Computed values

PET-OMat-S (machine-learned potential) gives hexagonal Nb-Ni compound NbNi₃ (space group P6₃/mmc) an E_f of -0.3 eV per atom. As measured, NbNi3 (δ) has a formation enthalpy of -130 kJ/mol.
DFT-r2SCAN predicts that Sr3Ga3Si2SbO14 (space group P321) (on the lattice of Ba3Ga3Si2SbO14) has a median optical excitation energy of 10.70 eV.
CHGNet 0.3.0 (machine-learned potential) predicts that L10 FeNi (space group P4/mmm) (uniaxially strained by +0.75% along [110]) has a lowest Γ-point phonon frequency excluding acoustic modes (imaginary reported as negative) of 127.9 cm-1.
DFT-PBEsol gives tetragonal germanium(IV) sulfide (space group I4̄2d) a shear modulus (VRH average) of 14.21 GPa, a polycrystalline Young's modulus (Hill) of 34.96 GPa, an elastic stiffness constant C11 of 41.51 GPa, an elastic stiffness constant C12 of -1.38 GPa and an elastic stiffness constant C13 of 23.27 GPa. Experiment gives GeS2 (amorphous) a shear modulus of 8.9 GPa and a Young's modulus of 20 GPa.
r²SCAN+D3(BJ) predicts that monoclinic zirconium tungsten sulfide ZrWS₄ (space group P2/m) has an E_f of -1.2 eV per atom.
DFT-HSE06 predicts that In3AlGaPAs4 (space group C2) (-1.5% biaxial strain in the (100) plane) has a longest In bond length in the first coordination shell of 2.602 angstrom and a lattice strain Δd/d_0 of the (100) planes of 1.457 %.
DFT-PBEsol gives hexagonal iron monoboride (FeB) (space group P6̄m2) (uniaxially strained by +1.5% along [11̄00], zero transverse strain) a near-Fermi-level density of states (DOS, window half-width ≈ 0.2 eV) of 0.451 states/eV per atom, a mean Fermi velocity ⟨v_F⟩ of 3.575 10⁵ m/s, a strain energy per atom of 2.707 meV/atom and a uniaxial normal stress (compression negative) of 7.128 GPa.
r²SCAN+D3(BJ) gives monoclinic C₆F₄Cl₂ (space group P2₁/c) a ρ of 2.001 g cm⁻³, an average nearest-neighbor distance ⟨d_NN⟩ of 1.402 angstrom, a lattice parameter a of 7.928 angstrom, a cell length b of 4.488 angstrom, a lattice constant c of 10.88 angstrom and a β angle of the conventional unit cell of 110.2 °.
DFT-r2SCAN predicts that tetragonal iron palladium antimonide FePdSb (space group P4/nmm) has a ρ of 9.207 g cm⁻³, an average nearest-neighbor distance ⟨d_NN⟩ of 2.750 angstrom, a lattice parameter a of 3.912 angstrom, a lattice constant c of 6.695 angstrom and a mean bond length between the Sb site and its 5 nearest neighbours of 2.767 angstrom.
RPA@PBEsol predicts that cubic V-Fe compound VFe₃ (space group Pm3̄n) (remark: doubtful: it includes the strain energy of another functional's geometry) has an E_f of 0.0 eV per atom.
HSEsol gives orthorhombic W-Pd-Rh compound WPd₃Rh₅ (space group Imm2) a near-Fermi-level density of states (DOS, window half-width ≈ 0.2 eV) of 0.664 states/eV per atom.
rVV10 predicts that monoclinic titanium zirconium molybdenum sulfide Ti₂ZrMoS₈ (space group P2/m) (uniaxially strained by -0.75% along [100]) has a lattice parameter a of 5.984 angstrom, a cell length b of 3.469 angstrom, a lattice constant c of 11.58 angstrom, a ρ of 3.726 g cm⁻³, an average nearest-neighbor distance ⟨d_NN⟩ of 2.464 angstrom and a min. S–1NN distance of 2.445 angstrom.
MS0 gives tetragonal Sc-Mn-Pd compound Sc₅MnPd₄ (space group P4/mmm) (FM) a near-Fermi-level density of states (DOS, window half-width ≈ 0.4 eV) of 0.730 states/eV per atom and a spin polarisation near the Fermi level of -22.30 %.
DFT (LDA) predicts that cubic elemental sodium (Na) (space group Im3̄m) has an atomic volume of 33 Å^3/atom. Experiment gives it a volume of 37.71 Å³/atom (5 K, diffraction).
CHGNet 0.3.0 (machine-learned potential) gives tetragonal zirconium telluride Zr₅Te₄ (space group I4/m) (-4.5% equibiaxial strain in (001), other strain components zero) a strain energy per atom of 40.46 meV/atom and a ⟨σ_∥⟩ (tension positive) of -5.911 GPa.
DFT (LDA) gives N (space group P21) (at 4 GPa) a computed bandgap of 5.5 eV. Experimentally, N2 (Pa-3) has an optical gap of 8.5 eV (film, 6 K, VUV absorption).